Calculated properties

antiperovskite Sc3InN (Pm-3m) by GGA-PBEsol → density ρ 5.095 g cm⁻³, average nearest-neighbour interatomic distance 2.389 Å, a-axis length 4.413 Å, mean distance between the scandium site and the 2 closest atoms 2.207 Å; vs observed: a = 4.45 Å (powder)
strontium hafnium titanium oxide (Sr2HfTiO6) (P4/mcc) by GGA-PBEsol → density ρ 6.536 g cm⁻³, average nearest-neighbour interatomic distance 2.103 Å, a-axis length 5.590 Å, unit-cell parameter c 8.092 Å
HfTaCSn (Pmm2) by GGA-PBE → density ρ 10.11 g cm⁻³, average nearest-neighbour interatomic distance 2.314 Å, a-axis length 3.176 Å, unit-cell edge length b 3.212 Å, unit-cell parameter c 7.895 Å, mean distance between the hafnium site and the 4 closest atoms 2.999 Å
C2Si3 (R3m) by GGA-PBE → density ρ 3.042 g cm⁻³, average nearest-neighbour interatomic distance 1.938 Å, a-axis length 3.149 Å, unit-cell parameter c 41.29 Å, mean distance between the carbon site and the 4 closest atoms 1.913 Å
Sc-Zr-Al compound Sc2Zr3Al3 (Amm2) by GGA-PBE → density ρ 4.437 g cm⁻³, average nearest-neighbour interatomic distance 2.992 Å, a-axis length 4.984 Å, unit-cell edge length b 6.110 Å, unit-cell parameter c 10.93 Å, mean distance between the scandium site and the 12 closest atoms 3.097 Å
lithium carbide (LiC) (P-6m2) by GGA-PBEsol → density ρ 2.047 g cm⁻³, a-axis length 2.284 Å; vs observed: LiC (orthorhombic, Immm): density = 1.31 g/cm³ (X-ray)
NbMoGa10 (R-3) by GGA-PBEsol → density ρ 7.715 g cm⁻³, average nearest-neighbour interatomic distance 2.678 Å, a-axis length 5.072 Å, unit-cell parameter c 25.68 Å, mean distance between the gallium site and the 12 closest atoms 2.840 Å
barium zirconium lead oxide (Ba3ZrPb2O9) (P-3m1) by GGA-PBEsol → density ρ 7.704 g cm⁻³, average nearest-neighbour interatomic distance 2.276 Å, a-axis length 5.997 Å, unit-cell parameter c 7.347 Å, mean distance between the lead site and the 6 closest atoms 2.146 Å
strontium iron oxide (Sr2Fe2O5) (P4/mmm) by GGA-PBE → density ρ 5.297 g cm⁻³, average nearest-neighbour interatomic distance 2.043 Å, a-axis length 5.555 Å, unit-cell parameter c 3.727 Å, mean first-shell distance at the Fe site 1.944 Å
potassium lanthanum titanium oxide (KLaTi2O6) (Fm-3m) by GGA-PBE → density ρ 5.052 g cm⁻³, average nearest-neighbour interatomic distance 2.129 Å
CsRbZrBr3I3 (C2) by GGA-PBEsol → density ρ 4.452 g cm⁻³, average nearest-neighbour interatomic distance 2.920 Å, a-axis length 10.71 Å, unit-cell edge length b 11.48 Å, unit-cell parameter c 7.741 Å, lattice parameter β (conventional cell) 133.2 degrees
ScBN2 (R-3m) by DFT-LDA → density ρ 4.312 g cm⁻³, average nearest-neighbour interatomic distance 1.956 Å, a-axis length 2.863 Å, unit-cell parameter c 13.63 Å, mean distance between the boron site and the 6 closest atoms 1.899 Å
Lu-Sc-Mg compound Lu2ScMg9 (P-3m1) by GGA-PBE → density ρ 3.541 g cm⁻³, average nearest-neighbour interatomic distance 3.212 Å, a-axis length 6.472 Å, unit-cell parameter c 7.932 Å, mean distance between the magnesium site and the 12 closest atoms 3.237 Å
fluorite-type CrO2 (Fm-3m) by GGA-PBEsol → density ρ 5.528 g cm⁻³, average nearest-neighbour interatomic distance 2.016 Å, a-axis length 4.656 Å, shortest distance between chromium and a neighbouring atom 2.016 Å; vs observed: CrO2 (P42/mnm): density = 4.8 g/cm³ (powder)
vanadium magnesium arsenide (VMgAs) (Fmm2) by GGA-PBEsol → density ρ 4.970 g cm⁻³, average nearest-neighbour interatomic distance 2.550 Å, a-axis length 4.434 Å, unit-cell edge length b 13.40 Å, unit-cell parameter c 10.13 Å, mean first-shell distance at the Mg site 2.977 Å
potassium lanthanum zirconium selenide (KLaZr2Se6) (P4/mmm) by GGA-PBEsol → density ρ 5.022 g cm⁻³, average nearest-neighbour interatomic distance 2.781 Å, a-axis length 5.171 Å, unit-cell parameter c 10.32 Å, mean distance between the zirconium site and the 6 closest atoms 2.604 Å
B2 CoGa, -3.6% uniaxial deformation along [110] by GGA-PBE → density ρ 8.993 g cm⁻³, average nearest-neighbour interatomic distance 2.474 Å, minimum first-shell coordination distance d_min of Ga 2.474 Å, largest Ga–ligand distance in the first coordination shell 2.510 Å, mean transverse normal strain 1.530 %
YNi2P2C (I4/mmm) by GGA-PBE → density ρ 5.744 g cm⁻³, average nearest-neighbour interatomic distance 2.038 Å, a-axis length 3.709 Å, unit-cell parameter c 11.78 Å, mean first-shell distance at the P site 1.721 Å
In2BAs3 (Imm2) by GGA-PBEsol → density ρ 5.723 g cm⁻³, average nearest-neighbour interatomic distance 2.275 Å, a-axis length 3.915 Å, unit-cell edge length b 11.91 Å, unit-cell parameter c 5.789 Å, mean distance between the boron site and the 4 closest atoms 2.159 Å
Al4C2Sn (R3m) by GGA-PBE → density ρ 3.768 g cm⁻³, average nearest-neighbour interatomic distance 2.163 Å, a-axis length 3.267 Å, unit-cell parameter c 35.84 Å, mean first-shell distance at the Sn site 2.774 Å
zinc tin nitride (ZnSnN2) (P-4m2) by GGA-PBE → density ρ 6.329 g cm⁻³, average nearest-neighbour interatomic distance 2.076 Å
calcium lead titanium oxide (CaPbTi2O6) (Pmm2) by GGA-PBEsol → density ρ 5.804 g cm⁻³, average nearest-neighbour interatomic distance 1.965 Å, a-axis length 3.763 Å, unit-cell edge length b 7.597 Å, unit-cell parameter c 4.393 Å, mean distance between the titanium site and the 6 closest atoms 2.031 Å
KTiOSe (Pmm2) by GGA-PBE → density ρ 3.105 g cm⁻³, average nearest-neighbour interatomic distance 2.275 Å, a-axis length 3.564 Å, unit-cell edge length b 4.304 Å, unit-cell parameter c 6.343 Å, mean distance between the potassium site and the 2 closest atoms 2.721 Å
calcium cobalt nickel antimonide (CaCoNiSb2) (I-4m2) by GGA-PBEsol → density ρ 6.781 g cm⁻³, average nearest-neighbour interatomic distance 2.644 Å, a-axis length 4.280 Å, unit-cell parameter c 10.73 Å, mean distance between the antimony site and the 4 closest atoms 2.465 Å
face-centered cubic Ru, 4 GPa by GGA-PBEsol → density ρ 12.69 g cm⁻³, average nearest-neighbour interatomic distance 2.655 Å, shortest distance between ruthenium and a neighbouring atom 2.655 Å; vs observed: Ru (hcp, P63/mmc) at ambient pressure: density = 12.1 g/cm³
InS (Fm-3m) by GGA-PBE → density ρ 5.318 g cm⁻³, average nearest-neighbour interatomic distance 2.841 Å, a-axis length 5.682 Å, mean distance between the sulfur site and the 6 closest atoms 2.841 Å; vs observed: InS (Pnnm): density = 5.18 g/cm³
titanium chromium nitride (TiCr3N4) (Pm-3m) by GGA-PBEsol (remark: not the ground state) → density ρ 6.170 g cm⁻³, average nearest-neighbour interatomic distance 2.060 Å, a-axis length 4.120 Å, mean distance between the chromium site and the 6 closest atoms 2.060 Å
GeTiO4 (P21) by GGA-PBE → density ρ 2.376 g cm⁻³, average nearest-neighbour interatomic distance 1.763 Å, a-axis length 5.617 Å, unit-cell edge length b 9.270 Å, unit-cell parameter c 5.682 Å, lattice parameter β (conventional cell) 119.3 degrees
Heusler MnPd2Sb (Fm-3m), -0.8% uniaxial strain along [001] by GGA-PBEsol → density ρ 10.02 g cm⁻³, average nearest-neighbour interatomic distance 2.757 Å, minimum first-shell coordination distance d_min of Mn 2.757 Å, largest Mn–ligand distance in the first coordination shell 2.757 Å, mean transverse normal strain 0.421 %
InGaPSb (Pm) by GGA-PBE → density ρ 4.969 g cm⁻³, average nearest-neighbour interatomic distance 2.553 Å
rock-salt LaS (Fm-3m), -1% biaxial strain in the (001) plane by GGA-PBE → density ρ 5.692 g cm⁻³, average nearest-neighbour interatomic distance 2.910 Å, minimum first-shell coordination distance d_min of La 2.910 Å, largest La–ligand distance in the first coordination shell 2.946 Å, out-of-plane strain normal to (001) 0.234 %; vs observed: unstrained LaS (Fm-3m): density = 5.61 g/cm³ (x-ray)
HfTaGeO6 (Imm2) by r²SCAN → density ρ 9.529 g cm⁻³, average nearest-neighbour interatomic distance 2.097 Å, a-axis length 3.518 Å, unit-cell edge length b 4.988 Å, unit-cell parameter c 10.49 Å, mean distance between the germanium site and the 8 closest atoms 2.167 Å